MgCd$_3$Zn$_2$O$_6$ (P3m1), neutral zinc on the cadmium site (ZnCd) (site 3 of 3), 48-atom supercell, elemental reference states / SevenNet-l3i5 (machine-learned potential) / formation enthalpy -0.98 eV
SnSSe (C2/m) / LDA+SOC / calculated electronic band gap 0.52 eV [measured: SnSSe (alloy, P-3m1): band gap 1.59 eV (nanostructure, diffuse reflectance)]
rock-salt manganous oxide / PBE (remark: not the ground state) / density of states within about 0.4 eV of the Fermi energy 0.439 states/eV per atom / spin polarization P close to the Fermi level 29.44 % / highest spin magnetic moment among all atomic sites 4.314 Bohr magnetons [measured: ordered moment 4.79 μB (for Mn)]
BN (P-6m2), sheet, 2 layers / rev-vdW-DF2 / energy of cleavage 0.38 J/m²
TaNbO$_5$ (Pmc2$_1$), neutral niobium on the tantalum site (NbTa), 28-atom supercell / PBE / mean outward relaxation of the nearest neighbours around the defect -0.002 angstrom / maximum atomic displacement in the host lattice 0.020 angstrom
Ta3NbP4 (C2) / PBE / formation energy from the elements -0.98 eV per atom
In2AlGaO6 (R3) / PBEsol (remark: doubtful) / directionally averaged hole effective mass (harmonic mean) 1.849 m0
In$_2$CO (P3m1), hydrogen substitutional on oxygen (HO), 1 of 9 replaced / PBE / ΔE$_{sub}$ 3.70 eV
GaAl (R$\bar{3}$m), silicon substitutional on gallium (SiGa), 1 of 16 replaced / PBEsol / unit cell dimension a 2.879 angstrom / lattice parameter c 14.04 angstrom / mean dopant–neighbour distance over the 12 closest atoms 2.857 angstrom / change in cell volume per atom -0.439 %
Ca$_3$TiCBi$_2$ (P$\bar{6}$m2), sulfur substitutional on bismuth (SBi), 1 of 8 replaced / PBEsol / density of states within about 0.4 eV of the Fermi energy 0.680 states/eV per atom
TiN (I4/mmm), neutral N vacancy, under -4.5% of biaxial strain in the (001) plane, 32-atom cell, N-rich / MACE-MPA-0 (machine-learned potential) / formation enthalpy 2.26 eV
NaCl-type strontium monosulfide, (001) slab, 9.0 Å thick / HSE06@PBE / CBM depth below vacuum 1.62 eV
BaSe2 (C2/c) / PET-MAD-S 1.6 (machine-learned potential) / volume per atom 33.7 A^3/atom [measured: volume 33.10 Å³/atom (diffraction)]
Al$_5$GaN$_6$ (P31m), (10$\bar{1}$0) slab, 14.1 Å thick / LDA / IP 6.10 eV
HfZrTiN3 (P3m1), neutral Hf vacancy, 24-atom cell / PBEsol / mean outward relaxation of the nearest neighbours around the defect 0.088 angstrom / maximum atomic displacement in the host lattice 0.115 angstrom
Hf2ZrCN (R3m) / PET-OMat-S (machine-learned potential) / G$_{Hill}$ 96.00 GPa / modulus of elasticity (Hill average) 242.6 GPa / elastic stiffness c11 351.6 GPa / elastic stiffness c12 83.85 GPa / elastic stiffness c13 85.03 GPa / elastic stiffness c33 329.3 GPa
mercury(II) telluride (HgTe) (F$\bar{4}$3m), (110) slab, 4.7 Å thick / PBE / CBM depth below vacuum 3.80 eV [measured: HgTe (F-43m): electron affinity 5.5 eV]
Si$_2$GeO$_6$ (C222) / rigid-ion Morse (force field) (remark: doubtful: the cell and its end members may not have kept one structure) / mixing enthalpy with respect to P6222 SiO$_2$ and P6222 GeO$_2$ 7.223 meV/atom
molybdenite (moly disulfide) (P6$_3$/mmc), tungsten substitutional on molybdenum (WMo), doped at 1 in 8, biaxially strained by +2.4% in the (0001) plane / PBE+D3(BJ) / unit cell dimension a 3.224 angstrom / lattice parameter c 11.98 angstrom / mean dopant–neighbour distance over the 6 closest atoms 2.416 angstrom / change in cell volume per atom 0.054 %
tritantalum pentanitride (Ta$_3$N$_5$) (Cmcm), (001) slab, 10.2 Å thick / PBEsol / mean nearest-neighbour distance 1.949 angstrom / geometric slab thickness excluding atomic radii 9.016 angstrom / min. internuclear distance 1.841 angstrom
La$_2$PtAu (Amm2), strontium substitutional on lanthanum (SrLa) (next to 3 Au and 4 Pt), 12.5% Sr substitution / PBE / density of states within about 0.4 eV of the Fermi energy 0.774 states/eV per atom
HfTa3WC5 (Cm), neutral C vacancy (site 1 of 5), 30-atom cell, from the pure elements / SevenNet-0 (machine-learned potential) / formation enthalpy 1.07 eV
Na$_2$CdPb (F$\bar{4}$3m), gallium substitutional on cadmium (GaCd), 1 of 8 replaced / r²SCAN / density of states within about 0.4 eV of the Fermi energy 0.192 states/eV per atom
SnGe$_2$N$_4$ (P2$_1$/m) / PET-MAD-S 1.6+D3(BJ) (machine-learned potential) / G$_{Hill}$ 56.77 GPa / modulus of elasticity (Hill average) 152.7 GPa / maximum zone-centre phonon frequency ω$_{max}$ of the modelled cell 901.2 cm⁻¹ / mixing enthalpy with respect to P63/m Ge$_3$N$_4$ and P63/m Sn$_3$N$_4$ 36.46 meV/atom / Poisson's ratio from the Hill-averaged bulk and shear moduli 0.345 / empirically estimated Vickers hardness 8.573 GPa